First-principles data

Calculations on Heusler Co2TiSi with PBE+D3 yield a local spin moment on Co of 1.00 μ_B and a local spin moment on Ti of 0.02 μ_B.

As measured, CsI (Pm-3m) has a volume of 47.62 Å³/atom (diffraction). Calculations on CsCl-type CsI with r2SCAN+D3 yield an atomic volume of 47.5 Å^3/atom.

Experiment gives MgO (Fm-3m) a C44 of 148 GPa (periclase, single crystal, 298 K). With revPBE+D3, we obtain for magnesium oxide (MgO) a second-order elastic constant C33 of 316 GPa, a second-order elastic constant C44 of 146 GPa and a second-order elastic constant C66 of 146 GPa.

With vdW-DF-cx, we obtain for cerium osmium phosphide (CeOs4P12) (Im-3, no. 204) an aggregate shear modulus of 123 GPa, a polycrystalline elastic modulus E of 302 GPa, an aggregate Poisson's ratio of 0.229, a second-order elastic constant C11 of 358 GPa, a second-order elastic constant C12 of 100 GPa and a second-order elastic constant C13 of 100 GPa.

With r2SCANh, we obtain for zircon-type YAsO4 (I4_1/amd, no. 141) (structure relaxed at the r²SCAN level) a theoretical band gap Eg of 5.83 eV.

With r2SCAN0, we obtain for Pb2(VO)3(SeO3)5 (Pnma, no. 62) (geometry: r2SCAN+U) a theoretical min. direct gap of 5.10 eV.

Measurements on MgTiO3 (R-3) find a volume of 10.25 Å³/atom (diffraction). Calculations on geikielite (MgTiO3) (R-3) with r2SCAN+D4 yield an atomic volume of 10.2 Å^3/atom.

With HSE06, corrected for spin-orbit coupling, we obtain for barium tantalum selenide (Ba3Ta2Se9) (P2_1/c, no. 14) a formation energy of -1.45 eV per atom.

In experiments on Cr (Im-3m), the C44 is 99 GPa (bcc, 298 K). With HSEsol, we obtain for bcc Cr a second-order elastic constant C33 of 274 GPa, a second-order elastic constant C44 of 113 GPa and a second-order elastic constant C66 of 113 GPa.

When Na2MoO4 (Fd-3m) is measured, a = 9.109 Å (298 K, diffraction). With HSEsol, we obtain for Na2MoO4 (Fd-3m) a cell length a of 9.027 Å.

In the lab, Co3O4 (Fd-3m) shows a formation enthalpy of -892 kJ/mol, or -1.32 eV/atom (298 K, thermochemical tables). With PBE+U, we obtain for Co3O4 (Fd-3m) a formation energy of -1.32 eV per atom.

In experiments on Bi6Cu3S10I (Pnma), a = 17.476, b = 4.008, c = 27.391 Å (296 K, diffraction, on the paper's own axes). With r²SCAN, we obtain for Bi6Cu3S10I (Pnma) a cell length a of 17.615 Å, a cell length b of 4.001 Å and a c-axis length of 27.487 Å.

Calculations on NaYbS2 (R-3m) with B3LYP yield a formation energy of -1.86 eV per atom.

With B3LYP, we obtain for ZrCl4 (P2/c) (remark: it relaxed far from the starting structure) a theoretical band gap Eg of 5.41 eV.

Experimentally, MnSn2 (I4/mcm) has a formation enthalpy of -27.4 kJ/mol, or -0.0947 eV/atom (tetragonal, 298 K). With BEEF-vdW, we obtain for the Mn-Sn compound MnSn2 (I4/mcm, no. 140) a formation energy of 0.02 eV per atom.

Calculations on RhSb3 (Im-3) with BEEF-vdW yield an aggregate shear modulus of 48.3 GPa, a polycrystalline elastic modulus E of 121 GPa, an aggregate Poisson's ratio of 0.247, a second-order elastic constant C11 of 157 GPa, a second-order elastic constant C12 of 40.9 GPa and a second-order elastic constant C13 of 40.9 GPa.

With r2SCAN+D3, we obtain for Nb2CAs MAX phase (remark: the same as without the splitting, since it is a metal in r²SCAN+D3) a highest zone-center phonon frequency with LO-TO splitting of 611 cm⁻¹.

Calculations on orthorhombic SmCrO3 with PBE+U (remark: 4f moments left out) yield a local spin moment on Cr of 2.41 μ_B.

With r²SCAN, we obtain for C15 ZrV2 (Fd-3m) a formation energy of 0.06 eV per atom.

With r2SCAN+rVV10, we obtain for brunogeierite (Fe2GeO4) a net magnetization of 1.14 μB per atom.

With HSE06, we obtain for manganese tantalum oxide (Mn3Ta2O8) (I4_1/a, no. 88) a theoretical band gap Eg of 3.82 eV.

Experiment gives SrClF (P4/nmm) a = 4.11 Å (E0_1 type). With HSEsol, we obtain for PbFCl-type SrClF a cell length a of 4.079 Å and a c-axis length of 6.903 Å.

When PbWO4 (I41/a) is measured, the volume is 14.81 Å³/atom (290 K, diffraction). Calculations on scheelite-type PbWO4 with rVV10 yield an atomic volume of 15.5 Å^3/atom.

Experimentally, Fe3Al (Fm-3m) has a bulk modulus of 147 GPa (sound velocities). With PBEsol, we obtain for the Fe-Al compound Fe3Al (Fm-3m, no. 225) a bulk elastic modulus of 193 GPa.

Measurements on ZrNiSn (F-43m) find a volume of 18.91 Å³/atom (diffraction). Calculations on half-Heusler ZrNiSn (F-43m) with BEEF-vdW yield an atomic volume of 19.6 Å^3/atom.

As measured, MgH2 (P42/mnm) has a cohesive energy of 658.3 kJ/mol, or 2.274 eV per atom (298.15 K, atomisation enthalpy at 298 K). With RPA, we obtain for α-MgH2 (P42/mnm) (on the r2SCAN structure) a binding energy per atom relative to free atoms of 2.29 eV per atom.

Calculations on potassium oxide (K2O2) (Cmce, no. 64) with HSE06+D3 yield a theoretical min. direct gap of 4.34 eV.

Calculations on rhombohedral CsGeCl3 (R3m, no. 160) (geometry from r2SCAN plus rVV10 nonlocal correlation) with PBE0 yield a theoretical band gap Eg of 3.09 eV.

As measured, BiSBr (Pnma) has a formation enthalpy of -168 kJ/mol (give or take 0.02, at 298 K, from decomposition pressures). With HSE06, corrected for spin-orbit coupling, we obtain for demicheleite-(Br) (BiSBr) (Pnma, no. 62) a formation energy of -0.47 eV per atom.

Calculations on Ba2Cu3O4Cl2 (I4/mmm, no. 139) with BEEF-vdW yield a net magnetization of 0.07 μB per atom.

Calculations on Ni2NbSn (Fm-3m) with BLYP yield a formation energy of -0.07 eV per atom.

In experiments on MnTiO3 (R-3), the volume is 10.89 Å³/atom (diffraction). Calculations on ilmenite-type MnTiO3 with r²SCAN yield an atomic volume of 10.7 Å^3/atom.